Computed values

CaPdAl6 (space group P4/mmm, no. 123), biaxially strained by -2.4% in the (001) plane, cell otherwise fixed by DFT (PBEsol) (remark: without LO-TO splitting) -> top zone-centre optical mode 432 cm^-1
Ge3SeS5 (space group R3) by rVV10 (remark: without LO-TO splitting) -> top zone-centre optical mode 350 cm^-1
CdHg3Te4 (space group R3m) by DFT (PBEsol) (remark: without LO-TO splitting) -> top zone-centre optical mode 147 cm^-1
monoclinic Y2O3, +1.5% uniaxial strain parallel to [100] by HSE06 hybrid DFT (remark: without LO-TO splitting) -> top zone-centre optical mode 613 cm^-1; vs measured: unstrained Y2O3 (Ia-3): highest zone-centre phonon = 592 cm⁻¹ (powder, Raman)
AuCdGaTe3 (space group Cm, no. 8) by DFT (PBEsol) (remark: without LO-TO splitting) -> top zone-centre optical mode 209 cm^-1
Ca2CN2I2 (space group C2/m, no. 12) by r2SCAN meta-GGA (remark: without LO-TO splitting) -> top zone-centre optical mode 2078 cm^-1
Ba2ScAuO6 (space group Fm-3m) by HSE06 hybrid DFT (remark: without LO-TO splitting) -> top zone-centre optical mode 736 cm^-1
LaIrAl6 (space group P4/mmm) by DFT (PBEsol) (remark: without LO-TO splitting) -> top zone-centre optical mode 427 cm^-1
In5As4Sb (space group I-4m2, no. 119) by PET-OMAD-S+D3(BJ) (machine-learned potential) (remark: without LO-TO splitting) -> top zone-centre optical mode 225 cm^-1
RbScS2 (space group P63/mmc) by rev-vdW-DF2 (remark: without LO-TO splitting) -> top zone-centre optical mode 371 cm^-1
Sc6P3TeSe2 (space group C2/m, no. 12) by r2SCAN meta-GGA (remark: without LO-TO splitting) -> top zone-centre optical mode 366 cm^-1
Zr3MoRu2 (space group P4/mmm, no. 123) by PET-OMAD-S (machine-learned potential) (remark: without LO-TO splitting) -> top zone-centre optical mode 264 cm^-1
HfFeIrIn (space group F-43m, no. 216) by PET-OMat-S (machine-learned potential) (remark: without LO-TO splitting) -> top zone-centre optical mode 197 cm^-1
In2GaAlSb4 (space group Amm2) by DFT-LDA (remark: without LO-TO splitting) -> top zone-centre optical mode 307 cm^-1
LaYInZn (space group F-43m, no. 216) by DFT (PBEsol) (remark: without LO-TO splitting) -> top zone-centre optical mode 136 cm^-1
YHfSbO6 (space group P312, no. 149) by DFT (PBEsol) (remark: without LO-TO splitting) -> top zone-centre optical mode 656 cm^-1
Mg3ZnSi2O8 (space group Cm, no. 8) by r2SCAN meta-GGA (remark: without LO-TO splitting) -> top zone-centre optical mode 880 cm^-1
Sr2CaMoO6 (space group C2/m, no. 12) by DFT (PBEsol) (remark: without LO-TO splitting) -> top zone-centre optical mode 783 cm^-1
SnSe (space group R-3m), on the lattice of GeSe by rVV10 (remark: without LO-TO splitting) -> top zone-centre optical mode 214 cm^-1
scheelite CaWO4, pressure: 12 GPa by HSE06 hybrid DFT (remark: without LO-TO splitting) -> top zone-centre optical mode 974 cm^-1; vs measured: CaWO4 (scheelite, I41/a) at ambient pressure: highest zone-centre phonon = 912 cm⁻¹ (quoted from earlier observation)
MgInAlSe4 (space group I-4, no. 82), +0.5% (110) biaxial strain by r2SCAN meta-GGA (remark: without LO-TO splitting) -> top zone-centre optical mode 364 cm^-1
Au5In (space group P4/mmm, no. 123) by DFT (PBEsol) (remark: without LO-TO splitting) -> top zone-centre optical mode 147 cm^-1
SrPtSO6 (space group P312) by MACE-MPA-0 (machine-learned potential) (remark: without LO-TO splitting) -> top zone-centre optical mode 668 cm^-1
CrP2 (space group P-6m2, no. 187) by WC (remark: without LO-TO splitting) -> top zone-centre optical mode 535 cm^-1